When C<sub>10</sub>H<sub>18</sub>Br<sub>2</sub>N<sub>4</sub>S<sub>2</sub>Sn (space group P-1) (at 6 GPa) is calculated with PET-OMAD-S+D3(BJ) (machine-learned potential), the cell volume per atom is 8 Å^3/atom. Measurements on C10H18Br2N4S2Sn (P-1) at ambient pressure find a volume of 11.75 Å³/atom (293 K, diffraction).

When FeCo3Au3 (space group Cm) is calculated with MACE-MPA-0 (machine-learned potential), the G<sub>H</sub> is 43.24 GPa, the isotropic Young's modulus in the Voigt–Reuss–Hill (VRH) scheme is 117.6 GPa, the ν<sub>VRH</sub> is 0.360, the speed of sound (longitudinal, polycrystalline) is 3.821 km/s, the transverse wave speed c<sub>T</sub> in a polycrystalline solid is 1.788 km/s and the θ<sub>D</sub> from elastic constants is 246.1 K.

When the samarium tantalum oxide Sm<sub>6</sub>TaO<sub>12</sub> (space group R-3) is calculated with DFT (PBEsol), the formation energy per atom is -3.2 eV per atom.

When the palladium copper antimonide Pd<sub>5</sub>Cu<sub>2</sub>Sb (space group I4/mmm) is calculated with hybrid DFT (HSE06), the near-Fermi-level density of states (DOS, window half-width ≈ 0.2 eV) is 0.349 states/eV per atom.